Calculated properties

Formula, Symmetry, System, experiment, Functional, Remark, Result
titanium disulphide, P-3m1, -1.2% biaxial strain in the (0001) plane, -, PBE+D3(BJ), -, lowest zone-centre optic mode frequency (negative when imaginary) 181.0 cm-1
dihafnium sulfide, P6₃/mmc, at 4 GPa, -, PET-MAD-S 1.6 (machine-learned potential), -, lowest zone-centre optic mode frequency (negative when imaginary) 72.37 cm-1
ordered Hf₀.₅Zr₀.₂₅Ti₀.₂₅O₂, P2/m, -, -, DFT-HSE06, -, theoretical electronic band gap 3.90 eV
FeGa₂, P4/mmm, -, -, DFT-PBE, -, net magnetization 0.61 μB/atom
ordered Sc₀.₇₅Al₀.₂₅N, Cmmm, -1% uniaxial strain along [001], -, DFT (LDA), -, E_strained − E_unstrained 1.447 meV/atom; uniaxial normal stress (compression negative) -4.350 GPa
In3AlN4, C2/m, "+2% uniaxial strain along [001], other dimensions held", -, DFT-PBEsol, -, E_strained − E_unstrained 3.889 meV/atom; uniaxial normal stress (compression negative) 5.446 GPa
ZrTiN2, P-6m2, -, -, LDA (VWN), -, electronic DOS in a window of about ±0.2 eV centered on the Fermi energy 0.275 states/eV per atom
CsCu₂Br₃, Cmcm, -, -, GLLB-SC, -, harmonic average of the effective mass of holes over crystal directions 1.405 m₀
Mn6Ni6C, Fd-3m, -, -, DFT-PBE, -, "theoretical E_CBM − E_VBM over the mesh k-points only (may exceed the true Eg, taken as 0 if below 0.1 eV) 0.00 eV"
CuInSnO4, Pmc21, at 2.5 GPa, -, DFT-r2SCAN, -, lattice constant a 3.177 Å; unit-cell parameter b 9.652 Å; c lattice constant 5.376 Å; theoretical density 7.274 g/cm^3; mean NN distance 2.099 Å; minimum distance from Cu to its nearest neighbors 2.165 Å
lanthanum strontium aluminate, I4mm, -, -, SevenNet-l3i5 (machine-learned potential), without LO-TO splitting, highest-frequency Γ mode without LO–TO splitting 625 cm-1
ordered Ba₀.₅Sr₀.₅TiO₃, P4/mmm, -, "Ba0.5Sr0.5TiO3 (alloy, Pm-3m): smallest direct gap = 3.96 eV (film, optical transmittance)", DFT-HSE06, -, theoretical Eg (direct) 3.391 eV
Cd₆S₂Se₃Te, P31m, -, -, DFT (LDA), -, me* 0.06 m₀
LiLaSb₂, P4/nmm, -1.5% biaxial strain in the (001) plane, -, DFT-PBEsol, -, out-of-plane strain normal to (001) 2.130 %
GaBNSb, Pmm2, -, -, rev-vdW-DF2, -, electronic DOS in a window of about ±0.2 eV centered on the Fermi energy 0.303 states/eV per atom
double hexagonal close-packed lanthanum metal, -, started as P63/mmc, -, CHGNet 0.3.0 (machine-learned potential), -, C11 14.84 GPa; C12 30.24 GPa; C13 14.02 GPa; C33 30.09 GPa; C44 2.42 GPa; E − E_hcp 0.00 meV/atom
ordered Sc₀.₅Al₁.₅BN₃, P3m1, -, -, SevenNet-l3i5 (machine-learned potential), -, mean atomic volume 9.7 Å³/atom
Hf3SnS8, P-3m1, +2% biaxial strain in the (0001) plane, -, PBE0@PBE, -, theoretical Eg (direct) 3.358 eV
VReS₄, P-3m1, +1% biaxial strain in the (0001) plane, -, optB88-vdW, -, electronic DOS in a window of about ±0.4 eV centered on the Fermi energy 0.683 states/eV per atom; spin polarisation of the electronic states near the Fermi level -7.93 %; maximum site-projected spin moment 0.651 μB
HfZrO4, Pmmn, -, -, mBJ, -, theoretical electronic band gap 5.29 eV
SnBi₂Sb₂Te₇, P3m1, -, -, rev-vdW-DF2, -, formation enthalpy -0.20 eV atom⁻¹
Na₃Cl₂Br, P-6m2, +3% biaxial strain in the (0001) plane, -, PW91, -, theoretical electronic band gap 4.00 eV
cobaltous chromate, Cmcm, +1.6% biaxial strain in the (010) plane, -, DFT-PBE, -, maximum first-shell bond length around chromium 1.724 Å; out-of-plane strain normal to (010) -1.278 %
rock-salt zinc monoxide, Fm-3m, -, "ZnO (P63mc): volume = 11.90 Å³/atom (293 K, diffraction)", PBE+D3(BJ), -, mean atomic volume 10.0 Å³/atom
Hf₃N₂, R3m, +0.75% biaxial strain in the (0001) plane, -, MACE-MPA-0 (machine-learned potential), -, mean atomic volume 14.0 Å³/atom
wurtzite AlN, P63mc, +2.4% shear strain between [0001] and [11-20], "unstrained AlN (wurtzite, P63mc): band gap = 6.2 eV (300 K, direct)", HSE06@PBE, -, theoretical Eg (direct) 5.592 eV
AlB2-type titanium diboride, P6/mmm, "-3% biaxial strain in the (11-20) plane, other dimensions held", -, DFT-PBEsol, -, electronic DOS in a window of about ±0.2 eV centered on the Fermi energy 0.111 states/eV per atom; E_strained − E_unstrained 35.06 meV/atom; average in-plane stress (σxx + σyy)/2 (tensile > 0) -23.70 GPa
rock-salt tantalum(IV) carbide, -, +2.25% biaxial strain in the (110) plane, -, DFT (LDA), -, electronic DOS in a window of about ±0.2 eV centered on the Fermi energy 0.323 states/eV per atom; mean magnitude of the group velocity on the Fermi surface 9.176 10⁵ m/s
ReSeTe, R3m, -, -, rev-vdW-DF2, -, formation enthalpy 0.10 eV atom⁻¹
Ni6MoSi6, P6/mmm, +2.4% biaxial strain in the (0001) plane, -, DFT-r2SCAN, -, lowest zone-centre optic mode frequency (negative when imaginary) -68.67 cm-1
body-centered cubic columbium, -, -, "a = 3.301 Å (cubic), density = 8.57 g/cm³ (at STP)", DFT-PBEsol, -, lattice constant a 3.266 Å; theoretical density 8.854 g/cm^3; mean NN distance 2.829 Å; minimum distance from Nb to its nearest neighbors 2.829 Å; maximum first-shell bond length around niobium 2.829 Å
BaPbH₆, R-3m, -, -, DFT-PBEsol, -, C44 1.48 GPa; ν_VRH 0.343